{"formula": "MgCdHgS₃", "case": "(010)-oriented slab, ~8 Å thick ({100} of the parent tetragonal lattice)", "xc": "PBEsol", "ionization potential [eV]": 5.9}
{"formula": "tetragonal Mn₃B₂", "sg": "P4/mbm", "case": "(101) face, 7.7 Å thin film", "xc": "r²SCAN", "remark": "doubtful", "E_vac − EF [eV]": 4.2}
{"formula": "monoclinic Mo₃RuCN", "sg": "C2", "xc": "PBEsol+DMFT", "maximum PM-phase persistent d-shell moment [μ_B]": 0.126, "maximum instantaneous local moment of a d shell [μ_B]": 1.752, "quasiparticle mass enhancement factor m*/mb": 1.151}
{"formula": "hexagonal Y₃PdAl₃Si₂", "sg": "P-62m", "xc": "PET-OMat-S (machine-learned potential)", "C44 [GPa]": 80.23, "Poisson's ratio (Voigt–Reuss–Hill average)": 0.227, "polycrystalline longitudinal sound velocity [km/s]": 6.040, "polycrystalline transverse sound velocity [km/s]": 3.591, "elastic Debye temperature θD [K]": 439.6}
{"formula": "rhombohedral strontium orthovanadate", "sg": "R-3m", "case": "Ce substitutional on vanadium, 1/4 substitution", "xc": "TM", "remark": "doubtful: it includes the strain energy of another functional's geometry", "substitution energy [eV]": 3.2}
{"formula": "rhombohedral Au₂Cu₃InSn₆", "sg": "R-3", "case": "neutral antisite Au on the Cu sublattice (next to 1 Au, 1 In and 6 Sn), 24-atom simulation cell, with respect to the elemental phases", "xc": "r²SCAN+SOC", "remark": "doubtful: it includes the strain energy of another functional's geometry", "formation energy E_f [eV]": -0.3}
{"formula": "rhombohedral LaCuO₃", "sg": "R-3c", "case": "Pb substitutional on Cu, 1/8 substitution", "xc": "r²SCAN", "a [Å]": 5.566, "c-axis length [Å]": 13.36, "average distance from the impurity site to the 6 nearest atoms [Å]": 2.121, "volume change per atom [%]": 4.323}
{"formula": "Rb₂AuCuTe₂", "case": "(100)-oriented slab, ~8 Å thick, indexed on the ordered crystal's axes, outermost Rb replaced by K", "xc": "r²SCAN", "ionization potential [eV]": 3.8}
{"formula": "monoclinic HfZr₂SeSTe₄", "sg": "Cm", "xc": "optPBE-vdW", "formation energy [eV atom⁻¹]": -1.1}
{"formula": "platinum", "case": "substitutional Nb, dopant: Nb, 12.5%", "xc": "MS1", "N(E) within ~0.4 eV of EF [states/eV per atom]": 0.918}
{"formula": "orthorhombic Cu₂SiTe₃", "sg": "Imm2", "case": "(100) face, 8.4 Å thin film", "xc": "r²SCAN+SOC", "E_vac − EF [eV]": 4.9}
{"formula": "rock-salt ScSe", "sg": "Fm-3m", "case": "Ti substituting for Sc, 1 in 16", "xc": "r²SCAN", "remark": "doubtful: it includes the strain energy of another functional's geometry", "substitution energy [eV]": 1.7}
{"formula": "monoclinic HgGa₂Se₂Te₂", "sg": "C2", "xc": "PBEsol", "mean atomic volume [Å3/atom]": 28}
{"formula": "Nb2WMo4", "sg": "Fmm2", "case": "(100) surface, 6.3 Å film", "xc": "r²SCAN", "N(E) within ~0.2 eV of EF [states/eV per atom]": 1.053}
{"formula": "orthorhombic HfZr₂Rh₃", "sg": "Immm", "xc": "PET-OMAD-S (machine-learned potential)", "softest optical mode frequency at q = 0 (negative if unstable) [1/cm]": 90.99}
{"formula": "Nb2Cr3Co", "sg": "R-3m", "case": "Fe substituting for Co, 1 in 4", "xc": "r²SCAN", "remark": "doubtful: the cells may be in different spin or electronic states, so their differences needn't come from the stated change", "substitution energy [eV]": -0.9}
{"formula": "hexagonal Sc₂Co₃Ga", "sg": "P6₃/mmc", "xc": "r²SCAN", "mean atomic volume [Å3/atom]": 15}
{"formula": "orthorhombic Y₂Ni₂Ga", "sg": "Immm", "case": "(010) face, 13.2 Å thin film", "xc": "LDA", "computed Eg [eV]": 0.0}
{"formula": "tetragonal TaRuRhGa", "sg": "I-4m2", "xc": "HISS", "N(E) within ~0.2 eV of EF [states/eV per atom]": 0.207, "mean carrier speed at the Fermi energy [10⁵ m/s]": 8.340}
{"formula": "Ru3Ni3GeSi2", "sg": "P-62m", "xc": "PET-OMat-S (machine-learned potential)", "Voigt–Reuss–Hill shear modulus [GPa]": 83.18, "polycrystalline Young's modulus (Hill) [GPa]": 222.0, "C11 [GPa]": 322.1, "C12 [GPa]": 173.2, "C13 [GPa]": 172.0, "C33 [GPa]": 333.5}
{"formula": "HfO2", "sg": "C2/m", "case": "(001) surface, 8.1 Å film", "xc": "PBEsol", "surface energy γ [J m⁻²]": 1.4}
{"formula": "monoclinic calcium pyrovanadate", "sg": "C2/m", "xc": "LDA+U", "computed Eg [eV]": 3.5, "experiment": "Ca2V2O7 (P-1): band gap 2.67 eV (powder, UV-visible absorption edge)"}
{"formula": "tetragonal UNI", "sg": "P4/nmm", "case": "free-standing 2D crystal, 1L", "xc": "HISS", "remark": "doubtful", "computed Eg [eV]": 2.4}
{"formula": "tetragonal Mn₈Si", "sg": "I4/mmm", "xc": "PBEsol", "N(E) within ~0.2 eV of EF [states/eV per atom]": 1.248, "Voigt–Reuss–Hill shear modulus [GPa]": 105.5, "polycrystalline Young's modulus (Hill) [GPa]": 282.0, "C11 [GPa]": 443.2, "C12 [GPa]": 174.7, "C13 [GPa]": 248.2}